Computed values

Compound, Space group, Case, Method, Remark, Result, experiment
tetragonal Hf2ZrSiO8, I-4m2, +0.75% biaxial strain in the (001) plane, PET-OMat-S (machine-learned potential), -, strain-induced change in total energy 1.378 meV/atom; avg. in-plane stress (+ = tension) 2.428 GPa, -
rhombohedral BaB2CrO6, R-3, -, PBE+U, -, net magnetization 0.20 μ_B/atom, -
trigonal In4TeSeS2, P3m1, -3% biaxial strain in the (0001) plane, PBE+D3(BJ), -, volume 28.1 Å³ per atom, -
rhombohedral ordered Ga1.5Al0.5O3, R3, "+1.6% biaxial strain in the (0001) plane, other dimensions held", GFN1-xTB (tight binding), -, strain-induced change in total energy 5.648 meV/atom; avg. in-plane stress (+ = tension) 5.308 GPa, -
InTe, P63/mmc, -2.4% biaxial strain in the (0001) plane, PBEsol+D3(BJ), -, volume 32.1 Å³ per atom, unstrained InTe (Fm-3m): volume 29.22 Å³/atom (diffraction)
cubic MgGdFe4, F-43m, -, PET-OMat-S (machine-learned potential), not the ground state, enthalpy of formation 0.03 eV/atom, -
rhombohedral ordered LiCl0.75Br0.25, R-3m, at 2 GPa, PET-OMat-S (machine-learned potential), -, volume 16.9 Å³ per atom, -
orthorhombic Ti3NbSi2Ge2, Pmmm, at 16 GPa, PBEsol, -, volume 13.8 Å³ per atom, -
rhombohedral ordered AlAs0.4Sb0.6, R3m, -, PBE, -, reciprocal of the direction-averaged inverse hole effective mass 0.199 m₀, -
InSb3Te6, -, sheet, HSE06, doubtful, electron affinity 4.73 eV, -
hexagonal TaMoCo6, P-6m2, -1.5% biaxial strain in the (0001) plane, PBEsol, -, N(E) within ~0.2 eV of E_F 0.951 states/eV per atom; strain-induced change in total energy 9.692 meV/atom; avg. in-plane stress (+ = tension) -9.442 GPa, -
Ba2HfMnO6, P4/mmm, -, SevenNet-l3i5 (machine-learned potential), not the ground state, Voigt–Reuss–Hill shear modulus 94.94 GPa; modulus of elasticity (Hill average) 235.1 GPa; c11 290.1 GPa; c12 92.70 GPa; c13 81.96 GPa; c33 257.6 GPa, -
cubic cobalt monosilicide, Fm-3m, -, rSCAN, -, N(E) within ~0.2 eV of E_F 0.646 states/eV per atom, -
trigonal LiGaSSe, P3m1, on the lattice of InGaSSe, PBE+D3(BJ), -, N(E) within ~0.2 eV of E_F 0.256 states/eV per atom, -
calcite-type strontium carbonate, R-3c, -, PBEsol, -, theoretical lowest direct band-gap energy E_dir 4.829 eV, -
NiCu2Sn, Pmmn, -, PBEsol, -, density 9.532 g/cc; mean nearest-neighbor separation 2.580 Å; a 4.275 Å; lattice parameter b 5.238 Å; c 4.738 Å; ⟨d⟩ from the Ni site to its 12 NNs 2.659 Å, -
Ge2C, P3m1, -, GFN1-xTB (tight binding), -, volume 16.3 Å³ per atom, -
monoclinic GeSiN2O, Cm, -1.5% uniaxial strain along [010], PBE, -, volume 13.0 Å³ per atom, -
monoclinic CdPTe3, C2/m, -, PBE+D3(BJ), -, enthalpy of formation -0.03 eV/atom, -
PtCoSTe, R3m, -, rev-vdW-DF2, -, volume 20.2 Å³ per atom, -
orthorhombic Si2CN4, Aea2, +2% biaxial strain in the (001) plane, PBE, -, a 5.638 Å; lattice parameter b 14.29 Å; c 4.843 Å; density 2.115 g/cc; mean nearest-neighbor separation 1.513 Å; minimum first-shell coordination distance d_min of Si 1.724 Å, "Si2CN4 (Aea2): a = 5.44, b = 13.58, c = 4.81 Å (powder, diffraction, on the paper's own axes)"
cubic GaSn2, Fm-3m, -, CHGNet 0.3.0 (machine-learned potential), -, volume 27.5 Å³ per atom, -
rhombohedral Ru2CoPtSi8, R-3m, -, r²SCAN, -, N(E) within ~0.4 eV of E_F 0.391 states/eV per atom, -
rock-salt zinc monoxide, Fm-3m, "-3% biaxial strain in the (110) plane, other dimensions held", HSE06@PBE, -, theoretical lowest direct band-gap energy E_dir 3.810 eV, unstrained ZnO (P63mc): band gap 3.2 eV (300 K)